CuIrTe4 (space group R-3), no spin | r2SCAN+rVV10 | density 9.11 g/cm³ | cohesive energy 3.81 eV/atom | states at Fermi level 0.248 per eV per atom
AsBrMg₂ (space group No. 122) | DFT-r2SCAN | magnetic moment 0.0 μB per atom
AgCu4ZnO8 (space group I-4m2), (112) surface | DFT-r2SCAN | surface energy 1.0 J/m²
AuO₄₈Ta₁₆Zn₇ (space group No. 12) | r2SCANh | computed band gap 1.9 eV
Cl₉Cu₂H₄Li₂Mg₂P (space group No. 1) | DFT-HSE06 | computed least direct gap 4.49 eV
Zn16Sn8O31Se (space group Cm) | r2SCANh | volume 12 Å³ per atom
AsFe₉Ge₂ (space group No. 194) | DFT-r2SCAN | bulk modulus 136 GPa
O₂Pd (space group No. 58) | r2SCAN+rVV10 | volume 11 Å³ per atom
Fe₂O₃ (space group No. 61) | DFT-r2SCAN | magnetic moment 0.0 μB per atom; vs lab value: Fe2O3 (maghemite (γ)): saturation moment per atom = 0.5 μB
Ge₂I₂₄Mn₁₃ (space group No. 2) | r2SCAN+U+rVV10 | bulk modulus 18 GPa
AgIMgSe (space group No. 29), Li_Mg defect | r2SCAN+rVV10, against HSE06's band edges | dopant acceptor level above the valence-band top 0.71 eV | defect's deepest level, from the nearer band edge 0.71 eV
CaGa₂Nd₂O₇ (space group No. 36) | DFT-r2SCAN | density 6.55 g/cm³
inverse spinel Fe₂MgO₄ (space group No. 74) | DFT-r2SCAN | volume 10 Å³ per atom; vs lab value: Fe2MgO4 (P4122): volume = 9.98 Å³/atom (diffraction)
Ag₃Mg₂O₆Sb (space group No. 12), elements: metals | r2SCANh | energy of the cheapest swap of two unlike atoms 3.10 eV
B₂Ir₃SiZr₃ (space group No. 189), (30-31) surface plane | DFT-r2SCAN | surface energy 2.5 J/m²
Ir₃La (space group No. 194) | r2SCAN+rVV10 | density 16.24 g/cm³ | cohesive energy 7.32 eV/atom | states at Fermi level 0.734 per eV per atom